First-principles data

Formula	Symmetry	measured	Theory	Result
C10H16MnO9S	No. 4	-	r2SCAN+rVV10	electron mass (along a) 3.4 m_e; electron mass (along b) 4.6 m_e
CrCs5Cl8	No. 65	-	r2SCAN+U+rVV10	mean Bader charge (Cs) 0.87 e; mean Bader charge (Cr) 1.69 e; mean Bader charge (Cl) -0.75 e
C10H16Cl2N4	No. 15	-	r2SCAN+rVV10	gap slope with pressure -67.9 meV/GPa; calculated gap slope with log volume 0.92 eV; calculated least direct gap slope with log volume 0.74 eV; hydrostatic bulk modulus 13.6 GPa
EuCaTe2	No. 166	-	r2SCAN+rVV10	reflectance (450 nm) 27 %; reflectance (550 nm) 22 %; reflectance (633 nm) 20 %; reflectance (650 nm) 20 %
VTlK2Se4	No. 121	-	r2SCAN+rVV10	nearest neighbours (V–Se) 2.29 Å; nearest neighbours (Tl–Se) 3.06 Å; nearest neighbours (K–Se) 3.24 Å
Cs4RbKAs2	P-6m2	-	r2SCAN+rVV10	distance to the next valence band 0.11 eV
Ca2MgZn3	P63/mmc	-	r2SCAN meta-GGA	reflectance (450 nm) 74 %; reflectance (550 nm) 76 %; reflectance (633 nm) 81 %; reflectance (650 nm) 81 %
GaRu2Sc	No. 225	-	r2SCAN meta-GGA	mean Bader basin volume (Sc) 9.3 Å³; mean Bader basin volume (Ru) 18.6 Å³; mean Bader basin volume (Ga) 12.7 Å³
NiLi5Cl8	No. 65	-	HSE06 hybrid DFT	calculated band gap 1.31 eV
Pd6FeW	No. 123	-	r2SCAN meta-GGA	sizes of spin moments (with spin-orbit coupling, Fe) 3.49 μB
NpCe3Sr3N8	No. 166	-	r2SCAN meta-GGA	mean electron effective mass 24.00 electron masses
Ir4MgSr2Sb3	No. 115	-	r2SCAN meta-GGA	absorption of a small sphere in water (400 to 700 nm) 21 μm²/μm³; absorption of a small sphere in water (700 to 1350 nm) 5.9 μm²/μm³
RhCeRbS3	No. 11	-	r2SCAN+rVV10	largest spin moment within a sphere 0.33 μB
K2VF5·H2O	No. 15	volume = 13.87 Å³/atom (293 K, diffraction)	r2SCAN+U	volume 13.6 Å³ per atom
CuAsP	No. 14	-	GW (G0W0@r2SCAN)	quasiparticle weight at valence top 0.75; quasiparticle weight at conduction bottom 0.76
RuAsP	Pmn21	-	r2SCAN meta-GGA	gap slope with pressure 3.7 meV/GPa; calculated gap slope with log volume -0.66 eV; calculated least direct gap slope with log volume -1.34 eV; hydrostatic bulk modulus 177 GPa
LaSbAs2	No. 8	-	r2SCAN+rVV10	field gradient Vzz (La) 8.39 ×10²¹ V/m²; field gradient's asymmetry (La) 0.30; quadrupole coupling size (La) 41.8 MHz; highest NQR line (La) 8.87 MHz; field gradient Vzz (Sb) -20.0 ×10²¹ V/m²; field gradient's asymmetry (Sb) 0.49
La2MgHf	P4/mmm	-	r2SCAN meta-GGA	formation energy 0.10 eV per atom
HfY2Si2	No. 127	-	r2SCAN meta-GGA	mean Bader basin volume (Y) 16.2 Å³; mean Bader basin volume (Hf) 23.6 Å³; mean Bader basin volume (Si) 26.8 Å³
Cu2SrS2	No. 70	-	r2SCAN meta-GGA	electrons per atom (filled shells, Cu 3d) 9.8; band centre from the valence band top (filled shells, Cu 3d) -2.30 eV; electrons per atom (filled shells, S 3p) 5.2; band centre from the valence band top (filled shells, S 3p) -4.17 eV
AlBa2SbTe5	No. 36	-	r2SCAN+rVV10 shifted to the HSE06 gap	calculated onset above band gap 0.51 eV; onset of direct absorption at 10 per μm 2.30 eV; direct absorption at 589 nm 4.7 per μm; efficiency of an ideal solar cell 0.5 μm thick by direct absorption 16.3 %
CsCmTe4	No. 125	-	r2SCAN+rVV10	formation energy -1.09 eV per atom
Tl3Ho5	No. 193	-	r2SCAN meta-GGA	interband ε2 (0.5 eV) 42; interband ε2 (0.75 eV) 34; interband ε2 (1 eV) 24; interband ε2 (1.25 eV) 22; interband ε2 (1.5 eV) 22; interband ε2 (2 eV) 19
NaMnBrCl2	Cmcm	-	r2SCAN+U	volume 23.2 Å³ per atom
AlCa3Li2	No. 164	-	r2SCAN meta-GGA	unscreened plasma energy of free electrons 2.63 eV; least unscreened plasma energy over polarisations 2.57 eV; lowest plasmon 9.57 eV; plasmonic quality −ε1/ε2 at 633 nm 0.54; sunlight absorbed by an opaque piece 38 %; daylight through a 10 nm film 49 %
OsScGe	No. 189	-	r2SCAN meta-GGA	bulk modulus 179 GPa
Ag6ScLa5	No. 71	-	r2SCAN meta-GGA	states at the Fermi level per eV per atom of its element (La 5d) 1.23; states at the Fermi level per eV per atom of its element (La 4f) 0.12; states at the Fermi level per eV per atom of its element (Sc 3d) 0.96; states at the Fermi level per eV per atom of its element (Ag 4d) 0.065
Ga6Ir5Rh	No. 65	-	r2SCAN meta-GGA	states at the Fermi level 0.32 per eV per atom
Au2NbZrGe4	No. 99	-	r2SCAN meta-GGA	density 10.3 g/cm³
C15H9NO3	P-1	-	HSE06 hybrid DFT	calculated least direct gap 3.30 eV; calculated band gap with spin-orbit coupling 3.19 eV
Np2HgCl6	No. 12	-	r2SCAN+rVV10 shifted to the HSE06 gap	onset of direct absorption at 1 per μm 3.48 eV; calculated onset above band gap 0.00 eV; onset of direct absorption at 10 per μm 4.49 eV; direct absorption at 589 nm 0.00 per μm; efficiency of an ideal solar cell 0.5 μm thick by direct absorption 1.1 %
KBa4B3O9	No. 40	-	r2SCAN shifted to the HSE06 gap	onset of direct absorption at 1 per μm 6.21 eV; calculated onset above band gap 0.73 eV; onset of direct absorption at 10 per μm 6.95 eV; direct absorption at 589 nm 0.00 per μm; efficiency of an ideal solar cell 0.5 μm thick by direct absorption 0.0 %